First-principles data

With r2SCAN-L, we obtain for Mg6SeO5 (space group P31m) a volume per atom of 13.4 Å3/atom.
Calculations on NiO2F2 (space group P-1) with r2SCAN+rVV10 yield a volume per atom of 10.8 Å3/atom.
With HSE06+D3, we obtain for AsGaO2S (space group P4mm) a volume per atom of 13.9 Å3/atom.
Experiment gives SiS2 (I-42d) a volume of 21.34 Å³/atom (diffraction). Calculations on SiS2 (space group Cc) with GGA-PBEsol yield a volume per atom of 22.9 Å3/atom.
With rMS-RPBEl, we obtain for Mg3IrAu2 (space group P4/mmm) a volume per atom of 16.7 Å3/atom.
When NaCdAs (Pnma) is measured, the volume is 22.71 Å³/atom (diffraction). With r2SCAN+D3(BJ), we obtain for NaCdAs (space group F-43m) a volume per atom of 22.9 Å3/atom.
Calculations on pyrite-type GeN2 (at 5 GPa) with r²SCAN yield a volume per atom of 8.4 Å3/atom.
Calculations on TaF4 (space group I4/mmm) (-2% biaxial strain in the (001) plane) with r2SCAN+D3(BJ) yield a volume per atom of 12.4 Å3/atom.
In the lab, CaH2 (Pnma) shows a volume of 11.98 Å³/atom (diffraction). Calculations on cotunnite-type CaH2 (space group Pnma) with PBEsol+D3 yield a volume per atom of 11.1 Å3/atom.
Calculations on V4Al3 (space group I4/mmm) with GGA-PBEsol yield a volume per atom of 14.0 Å3/atom.
With HISS, we obtain for PtAg3 (space group Pm-3m) (+1% uniaxial strain along [001]) a volume per atom of 16.9 Å3/atom.
With PET-OMat-S (machine-learned potential), we obtain for Ti2WIn (space group P4/mmm) (+3% uniaxial strain along [110]) a volume per atom of 18.0 Å3/atom.
With CHGNet 0.3.0+D3(BJ) (machine-learned potential), we obtain for Cd3Zn2Se3STe (space group Cm) (+1% uniaxial strain along [010]) a volume per atom of 26.3 Å3/atom.
Calculations on Nb2WB6 (space group R-3m) with PET-MAD-S 1.6 (machine-learned potential) yield a volume per atom of 9.1 Å3/atom.
Calculations on PtAu (space group P6_3/mmc) with revTPSS yield a volume per atom of 16.0 Å3/atom.
With PET-MAD-S 1.6 (machine-learned potential), we obtain for In2Te (space group R-3m) a volume per atom of 31.5 Å3/atom.